Computed values

ordered In0.5Al0.5S (#8) was studied in DFT-HSE06, where its computed direct band gap equals 1.519 eV.
Within MACE-MPA-0 (machine-learned potential), CoRu2 (Cmcm) (on the lattice of CoNi2) is found to have a B0 of 668 GPa.
Within HSE12s, SmSnO (#129) is found to have an average volume per atom of 21.4 Å³ per atom.
Be4ZnTe5 (#119) was studied in DFT-PBEsol, where its conduction-band effective mass equals 0.38 mₑ.
ordered Hf0.125Zr0.875 (#71) (under biaxial strain of +1.2% in the (100) plane) was studied in DFT-PBEsol, where its electronic DOS in a window of about ±0.2 eV centered on the Fermi energy equals 1.108 states/eV per atom, its E_strained − E_unstrained equals 4.242 meV/atom and its avg. in-plane stress (+ = tension) equals 2.545 GPa.
Co2PtNi (#123) (under biaxial strain of -2.4% in the (001) plane) was studied in PBEsol+SOC, where its net magnetic moment μ equals 1.10 Bohr magnetons per atom.
Within HISS, BaNiO3 (P63mc) (remark: doubtful) is found to have an average volume per atom of 13.0 Å³ per atom. Experiment gives BaNiO3 (P63mc) a volume of 13.20 Å³/atom (diffraction).
CuPtPd4Au2 (#139) was studied in DFT-HSE06, where its computed energy gap equals 0.00 eV.
Within MS2, MnTiCl6 (R-3) is found to have a largest atomic spin magnetic moment of 4.373 Bohr magnetons.
Within HSE06+D3, C3H3BrN2O3 (#11) is found to have an average volume per atom of 12.2 Å³ per atom.
Zr3VTa6Si8 (#1) was studied in DFT-HSE06 (remark: doubtful), where its largest atomic spin magnetic moment equals 2.075 Bohr magnetons.
Within r²SCAN0, ScSb3Se4TeS (Pm) (at 3 GPa) is found to have a computed energy gap of 1.10 eV.